r²SCAN+rVV10 predicts that Ag2HgGeSeS3 [P1] has a bulk elastic modulus of 45 GPa. As measured, Sr2ZnGe2O7 (P-421m) has a band gap of 4.31 eV (powder, 295 K, diffuse reflectance). DD-r²SCANH with spin-orbit coupling gives Sr2ZnGe2O7 melilite a theoretical bandgap energy of 6.79 eV. DFT-PBEsol gives Sr2Pb(AsO4)2 [R-3m] a ΔE_f of -2.02 eV atom⁻¹. DFT (r2SCAN) gives AgC3O5N5 [P21/c] a magnetic moment of 0.00 μB per atom. When Mg3N2 (Ia-3) is measured, the formation enthalpy is -461.2 kJ/mol (298 K). DFT (r2SCAN) gives cubic magnesium nitride a ΔE_f of -0.94 eV atom⁻¹. DFT (r2SCAN) gives Pd4SiAs [Pnma] a magnetic moment of 0.00 μB per atom. In experiments on La3CuGeSe7 (P63), the band gap is 2.0 eV (hexagonal, approximate value). hybrid DFT (HSE06) predicts that La3CuGeSe7 [P63] has a theoretical smallest valence-to-conduction band separation at the same k-point of 2.22 eV and a theoretical band gap with SOC of 2.02 eV. DFT (r2SCAN) gives the (001) surface of SrPdCu [Imma] a surface energy of 0.76 J/m². DFT (r2SCAN) predicts that Ni8GeSi7 (1-11) [P-1] (remark: on (1−11), with the saddle 0.28 eV below the gas) has a DFT-r2SCAN reaction barrier for H2S dissociation starting from the free molecule and clean surface of 0.00 eV. the study of doping limits (r²SCAN+rVV10, against HSE06's band edges) predicts that CdZn2Se2S [Cmc21] has an n-type doping limit below the CBM of -0.22 eV, a p-type doping limit above the VBM of -0.43 eV and a larger of the n-type and p-type doping limits of -0.22 eV. DFT (r2SCAN) gives Zr2NbC3 [P-3m1] an elastic shear modulus of 192 GPa and a Young's modulus of 461 GPa. r²SCAN, against HSE06's band edges predicts that a Cu_Ga center in Ga4As3P [P-43m] has a deepest defect level measured from the nearest band edge of 0.66 eV. DFT (r2SCAN) predicts that Cu2CdGeTeS3 [Cm] has an elastic shear modulus of 27 GPa and a Young's modulus of 71 GPa. Measurements on Mn5O8 (C2/m) find an ordered moment of 3.8 μB (for Mn, give or take 0.2, the largest of three sites, at 9 K, by neutron diffraction, on a powder). r²SCAN+U+rVV10 gives Mn5O8 [C2/m] a highest magnetic moment on any atom of 4.09 Bohr magnetons, a net magnetization of 0.00 T and an energy gain of the FM state over the most stable alternative spin configuration of -3 meV per magnetic atom. DFT (r2SCAN) predicts that CaSb2Se2F4 (107) [I4/mmm] has a surface energy of 0.17 J/m². DFT (r2SCAN) predicts that CdSnGeAsP [P1] has an elastic shear modulus of 30 GPa and a Young's modulus of 78 GPa.